Computed values

Task: estimate the PBEsol+DMFT result for tetragonal BaLaFeTaO6 (I-4) (ε_[100] = -2.4%, uniaxial).
Answer: largest lasting moment of a d shell in the paramagnet 3.807 μB and largest instantaneous moment of a d shell 3.837 μB

Q: What does rev-vdW-DF2 give for trigonal Sn2WMoS8 (P3m1) ([1-100] axis strained by -1.5%, remaining dimensions unchanged)?
A: The energy relative to the unstrained cell is 2.751 meV/atom and the uniaxial stress, positive in tension is -2.817 GPa.

Q: What does PBEsol give for orthorhombic Ni3AgCu2Al2 (Pmmm)?
A: The lowest optical phonon at the zone centre (negative if imaginary) is 116.9 cm⁻¹.

Task: estimate the SevenNet-0 (machine-learned potential) result for beta-lead(IV) oxide (P42/mnm).
Answer: formation energy -0.9 eV per atom
In experiments on PbO2 (P42/mnm), the formation enthalpy is -277.4 kJ/mol, or -0.9584 eV/atom (plattnerite, 298.15 K).

Task: estimate the MACE-MPA-0 (machine-learned potential) result for LuZrNO2 (Imma).
Answer: formation energy -2.7 eV per atom

Q: What does r2SCAN give for tetragonal TaIr2Al3 (P4/mmm)?
A: The formation energy is -0.8 eV per atom.

Q: What does r2SCAN give for orthorhombic FeCuSi (Cmcm) (pressurized to 8 GPa)?
A: The density of states within about 0.4 eV of the Fermi level is 0.411 states/eV per atom and the largest spin moment on one atom is 2.277 μB.

Task: estimate the TASK result for NiTi (P31m).
Answer: spin polarisation near the Fermi level 24.98 % and largest spin moment on one atom 0.366 μB

Q: What does r2SCAN give for tetragonal YB2C2 (P4/mbm)?
A: The theoretical band gap is 0.0 eV.
Experimentally, it has a band gap of 0 eV (a metal, no gap).

Task: estimate the PBEsol result for tetragonal PbZn3Te4 (I-42m) (remark: without LO-TO splitting).
Answer: highest zone-center phonon frequency 187 cm⁻¹

Q: What does PBEsol give for tetragonal MoCo4Cu (I422)?
A: The volume is 12 Å³ per atom.

Task: estimate the MACE-MPA-0 (machine-learned potential) result for monoclinic Fe2Pt5Ni3 (C2/m).
Answer: lowest optical phonon at the zone centre (negative if imaginary) 67.44 cm⁻¹